Computed values

crystal  symmetry  case  observed  method  cell volume per atom [Å³ per atom]
niobium disilicide (NbSi₂)  #225  -  NbSi2 (P6222): volume 14.60 Å³/atom (diffraction)  GGA-PBEsol  17.9
zinc metastannate (ZnSnO₃)  #12  under uniaxial strain of +3% in the [001] direction  -  PW91  12.9
B2 ZrRu  #221  -  volume 17.16 Å³/atom (diffraction)  CHGNet 0.3.0 (machine-learned potential)  17.6
Pt₆InAs  #123  -  -  PET-MAD-S 1.6 (machine-learned potential)  15.8
WMoS₂Se₂  #187  -3% (0001) biaxial strain  -  LDA  17.3
yttrium oxyorthogermanate (Y₂GeO₅)  #15  +1.2% (100) biaxial strain  unstrained Y2GeO5 (C2/c): volume 14.09 Å³/atom (300 K, diffraction)  PET-OMat-S (machine-learned potential)  14.8
sodium phosphate dibasic (Na₂HPO₄)  #4  under uniaxial strain of +0.5% in the [010] direction  -  PET-OMat-S (machine-learned potential)  11.9
CsAgF3  I4/mcm  +1.6% biaxial strain in the (001) plane  unstrained CsAgF3 (I4/mcm): volume 17.94 Å³/atom (diffraction)  r²SCAN  17.8
KBSe₂  #8  under 5 GPa pressure  -  GGA-PBEsol  21.0
Ba2Zr6BCl17  I4/m  at 0.5 GPa  Ba2Zr6BCl17 (I4/m) at ambient pressure: volume 25.01 Å³/atom (diffraction)  GGA-PBEsol  24.4
rutile germanium oxide  -  -1% (100) biaxial strain  unstrained GeO2 (P42/mnm): volume 9.23 Å³/atom (diffraction)  revPBE+D3(BJ)  9.5
SiSn  #156  -  -  PET-OMAD-S (machine-learned potential)  26.7
InSnTe₂  #123  +0.5% (001) biaxial strain  -  MACE-MPA-0 (machine-learned potential)  32.3
Hf2Zr3N5  C2/m  -2.4% biaxial strain in the (010) plane  -  GGA-PBEsol  11.3
GaAl₂PAs₂  #8  -  -  PBE+D3  22.3
hexagonal magnesium diboride  -  -  volume 9.68 Å³/atom (diffraction)  WC  9.5
HfZr₂TiO₈  #121  under uniaxial strain of +3% in the [100] direction  -  r²SCAN  11.1
CrVF6Cl2  Fm-3m  -  -  GGA-PBE  12.9
Ba₂LaNbO₆  #12  +2% (001) biaxial strain  unstrained Ba2LaNbO6 (C2/m): volume 16.10 Å³/atom (diffraction)  PET-OMAD-S+D3(BJ) (machine-learned potential)  16.0
SrHg₂CO  #156  -  -  SevenNet-l3i5 (machine-learned potential)  20.4
cubic cesium lead tribromide  -  -  volume 40.45 Å³/atom (diffraction)  GGA-PBEsol  40.7
LiZn₂Pt  #225  -  -  SevenNet-0 (machine-learned potential)  14.3
D03 Mg₃La  -  -  volume 26.29 Å³/atom (diffraction)  WC  25.7
MoSn₂S₆  #148  under uniaxial strain of -1.5% in the [0001] direction  -  rev-vdW-DF2  21.4